Calculated properties

orthorhombic perovskite BaTiO3 by r2SCAN => ΔHf -3.41 eV atom⁻¹ [experiment: BaTiO3 (P4mm): formation enthalpy -1659.8 kJ/mol (298 K)]
chalcopyrite TlCuTe2 by HSE06 => ΔHf -0.23 eV atom⁻¹ [experiment: TlCuTe2 (phase not stated): formation enthalpy -72.6 kJ/mol, or -0.188 eV/atom (298 K, EMF)]
HfV3O9 [P21/c] by r²SCANh => atomic volume 14.7 Å³ per atom
Mg16GaAl12 [I-43m] by r2SCAN => ΔHf 0.00 eV atom⁻¹
Ti5O8 (01-1) [P1] by r2SCAN => surface formation energy 1.32 J/m^2
CaYCu4Si4 [P4/mmm] by r2SCAN => ΔHf -0.54 eV atom⁻¹
MgIn2Se2S2 [R-3m], start: r²SCAN by GW (G0W0 from r²SCAN) => calculated band-gap energy 2.57 eV
SnGeSe2 [Pmc21] by HSE06 => calculated smallest direct band-gap energy Eg,dir 1.48 eV
LaPO (11-1) [P21/m] by r2SCAN => electron work function 3.31 eV
C2H4N4 [Cc] by HSE06 => calculated smallest direct band-gap energy Eg,dir 6.81 eV
DyPtIn [Pnma] by r2SCAN => atomic volume 21.6 Å³ per atom [experiment: DyPtIn (P-62m): volume 21.29 Å³/atom (diffraction)]
Ag2BeSnS4 (102) [I-42m] by r²SCAN+rVV10 => surface formation energy 0.63 J/m^2